First-principles data

r²SCAN predicts that SiC in P-6m2 (remark: doubtful: it includes the strain energy of another functional's geometry) has a ΔE relative to P63mc of 1461 meV atom⁻¹. PW91 predicts that berlinite (AlPO4) in P3121 (remark: doubtful: it includes the strain energy of another functional's geometry) has an enthalpy of formation of -2.61 eV atom⁻¹. When it is measured, the formation enthalpy is -1734 kJ/mol (hexagonal, 298.15 K). HSE06@PBE gives Ga2SeS in P63mc (uniaxially strained by +1% along [1-100]) a calculated band gap of 1.87 eV. PET-OMat-S (machine-learned potential) predicts that MnPdNi6 in P4/mmm has an enthalpy of formation of -0.04 eV atom⁻¹. PBEsol gives KTaO3 in Pm-3m (+2.4% biaxial strain in the (111) plane, other dimensions held) a nearest-neighbor distance averaged over all atoms of 2.191 Å, a shortest K–X distance (X in the first shell) of 2.845 Å and a longest K–neighbour distance in the first coordination sphere of 2.890 Å. PBE gives AlNi in P213 a density of states within about 0.2 eV of the Fermi energy of 0.305 states/eV per atom. GW (G0W0@PBEsol) gives zinc-blende SiGe (+3.6% biaxial strain parallel to (110), zero out-of-plane strain) a calculated minimum vertical band gap of 1.502 eV. PBE gives Sn4SSeTe2 in P2/m ((001) biaxial strain, ε = -1.5%) an E_strain of 3.105 meV atom⁻¹ and an average in-plane stress (tensile positive) of -1.050 GPa. PBEsol predicts that WNi in Pmm2 ((001) biaxial strain, ε = -1%) has a longest Ni–neighbour distance in the first coordination sphere of 3.040 Å and an out-of-plane strain normal to (001) of 1.086 %. PBE+rVV10L predicts that cubic SnMg2 has a V/N of 26.2 A^3/atom. In the lab, it shows a volume of 25.73 Å³/atom (diffraction). r²SCAN predicts that Co2SiGe in P4/mmm has a net spin moment of 0.47 Bohr magnetons per atom. PET-OMAD-S (machine-learned potential) gives GaSc3N4 in P-43m (on the lattice of GaY3N4) a Hill shear modulus of 48.50 GPa, a modulus of elasticity (Hill average) of 117.1 GPa, a C11 of 119.5 GPa, a C12 of 40.12 GPa and a C44 of 55.46 GPa. PBEsol gives SnAuNi2 in Cmcm ((001) biaxial strain, ε = -2.4%) a density of states within about 0.2 eV of the Fermi energy of 0.520 states/eV per atom and an average in-plane stress (tensile positive) of -6.519 GPa. WC gives AlIn3Cu4O8 in P2/m (under 2 GPa pressure) (remark: doubtful) a m_h* (harmonic average over directions) of 1.465 m_e. revPBE predicts that ScLuO2Br2 in P4mm has a calculated minimum vertical band gap of 3.884 eV. PBEsol gives Zr3HfS8 in I-42m a calculated minimum vertical band gap of 1.069 eV. PBEsol predicts that W3TaSi3Ge in Pmm2 (-2.4% biaxial strain parallel to (100), zero out-of-plane strain) has a nearest-neighbor distance averaged over all atoms of 2.563 Å, a shortest Ta–X distance (X in the first shell) of 2.617 Å and a longest Ta–neighbour distance in the first coordination sphere of 2.903 Å. PBE gives CuPt-ordered AlInP2 an ε_s of 12.1. SevenNet-0+D3(BJ) (machine-learned potential) gives SnHfSr2O6 in I4/m (uniaxially strained by +1% along [110]) a frequency of the lowest Γ-point optical mode (negative values denote imaginary frequencies) of -91.74 1/cm. WC gives Ni a density of states within about 0.2 eV of the Fermi energy of 1.601 states/eV per atom, a ⟨v_F⟩ of 2.928 10⁵ m/s, an electron spin polarization in an energy window around E_F of -78.43 % and a highest spin moment of any atom of 0.672 μ_B. Experimentally, Ni (Fm-3m) has an ordered moment of 0.6 μB (fcc, for Ni, 0 K, neutron diffraction). PBE gives FeGe2 in Fmmm (shear strain of +4.5% between the [100] and [001] directions) a net spin moment of 0.00 Bohr magnetons per atom. PBEsol gives WTiHfSi6 in P2 a V/N of 14.2 A^3/atom. r²SCAN gives SnWO5 in Pm (+1.6% biaxial strain in the (001) plane) a m_h* (harmonic average over directions) of 2.112 m_e, an E_strain of 5.663 meV atom⁻¹ and an average in-plane stress (tensile positive) of 4.160 GPa. PBEsol predicts that Bi2VCr in P-3m1 ((0001) biaxial strain, ε = +1.6%) has an out-of-plane strain normal to (0001) of -1.836 %. GLLB-SC predicts that spinel Ga2MgO4 ((001) biaxial strain, ε = +2%) has a calculated minimum vertical band gap of 5.521 eV. r²SCAN predicts that CsCl-type RhMg in Pm-3m has a V/N of 14.7 A^3/atom. Experiment gives it a volume of 14.88 Å³/atom (diffraction). r2SCAN0 gives Ti2ScKO6 in Amm2 a calculated minimum vertical band gap of 5.569 eV. optB86b-vdW gives tetragonal MoMgSr2O6 (uniaxially strained by -2.4% along [100]) a calculated band gap of 2.32 eV. As measured, unstrained MoMgSr2O6 (I4/m) has a band gap of 2.7 eV (powder, diffuse reflectance). PBEsol predicts that beta-MoGe2 in I4/mmm ((001) biaxial strain, ε = -1%) has a density of states within about 0.2 eV of the Fermi energy of 0.248 states/eV per atom, a ⟨v_F⟩ of 4.106 10⁵ m/s, an E_strain of 4.072 meV atom⁻¹ and an average in-plane stress (tensile positive) of -4.263 GPa. MACE-MPA-0 (machine-learned potential) predicts that PtZr3 in P63/mmc has an enthalpy of formation of -0.42 eV atom⁻¹. LAK gives Co3Sn2S2 in R-3m a net spin moment of 0.44 Bohr magnetons per atom. Experiment gives it a saturation moment per atom of 0.1286 μB (single crystal, 2 K, SQUID magnetometry). MACE-MPA-0 (machine-learned potential) gives SnZnCu2Se4 in I-42m ((110) biaxial strain, ε = -2.4%) an E_strain of 8.341 meV atom⁻¹ and an average in-plane stress (tensile positive) of -2.341 GPa.